Within hybrid DFT (HSE06), tetragonal NaCu2AsSe4 (#111) (on the lattice of AgCu2AsSe4) is found to have a computed band gap of 0.00 eV.
Within HSE12s, monoclinic GdVO4 (gadolinium orthovanadate) (#13) (on the lattice of GdTaO4) is found to have a computed band gap of 3.99 eV.
cubic SrCu3Si4O12 (#204) was studied in PBEsol+SOC, where its computed band gap equals 0.85 eV.
tetragonal Na2BaSiSe4 (#121) was studied in DFT (r2SCAN), where its computed band gap equals 2.67 eV.
tetragonal MnIrCoAl (#129) (+0.8% uniaxial strain along [001]) was studied in rVV10, where its computed band gap equals 0.00 eV.
Within WC, Ba2SnO2Te2 (P21/m) is found to have a computed band gap of 1.31 eV.
Mg2SnSiN4 (I-42m) (-0.5% uniaxial strain along [001]) was studied in DSH, where its computed band gap equals 3.29 eV.
Eu4La4Sb3As (Amm2) was studied in hybrid DFT (HSE06), where its computed band gap equals 0.00 eV.
monoclinic ZrSn2S4Se2 (#12) was studied in r2SCAN+D3(BJ), where its computed band gap equals 0.68 eV.
Within MVS, Mn2GeCl6 (C2/m) (on the lattice of Mn2GeBr6) is found to have a computed band gap of 3.40 eV.
cubic zinc telluride was studied in HISS, where its computed band gap equals 2.65 eV. In experiments on it, the band gap is 2.26 eV (bulk).
monoclinic Zr8MnNi (#12) was studied in DFT (LDA), where its computed band gap equals 0.00 eV.
Within HSE06+D3(BJ), 1T-TiTe2 (P-3m1) (-3% biaxial strain in the (11-20) plane, other dimensions held) is found to have a computed band gap of 0.00 eV. In the lab, unstrained TiTe2 (P-3m1) shows a band gap of 0 eV (metallic, no gap).
Within optB86b-vdW, trigonal BaTaCoO6 (#149) (spins 120° spiral) is found to have a computed band gap of 0.00 eV.
trigonal ordered NbSe0.75S1.25 (#156) was studied in rVV10, where its computed band gap equals 0.00 eV.
Within hybrid DFT (HSE06), orthorhombic ordered Sn0.2Ge0.8Se (#71) (+2% uniaxial strain along [001], other dimensions held) is found to have a computed band gap of 0.00 eV.
Within r2SCAN0, Mg6SeS2Te3 (P31m) is found to have a computed band gap of 3.46 eV.
cubic MoRu (#221) was studied in DFT (r2SCAN), where its computed band gap equals 0.00 eV. In experiments on Mo0.5Ru0.5 (alloy), the band gap is 0 eV (a metal, no gap).
Within sX-LDA, tetragonal MnFe2MgN (#123) (+2% biaxial strain in the (001) plane, other dimensions held) is found to have a computed band gap of 0.00 eV.
Within DSH, C6H16Al2Cl4N2 (P-1) (at 1.5 GPa) is found to have a computed band gap of 9.15 eV.
AlN (F-43m) (at 9 GPa) was studied in GW (G0W0@HSE06), where its computed band gap equals 5.43 eV. Experiment gives AlN (zinc blende, F-43m) at ambient pressure a band gap of 5.34 eV (indirect).
Within hybrid DFT (HSE06), rhombohedral ordered Zn0.6Hg0.4S0.2Te0.8 (#160) is found to have a computed band gap of 0.63 eV.
tetragonal Ru2NiAl3 (#123) was studied in hybrid DFT (HSE06), where its computed band gap equals 0.00 eV.
orthorhombic TaNiSi2 (#63) (on the lattice of ZrNiSi2) was studied in hybrid DFT (HSE06), where its computed band gap equals 0.00 eV.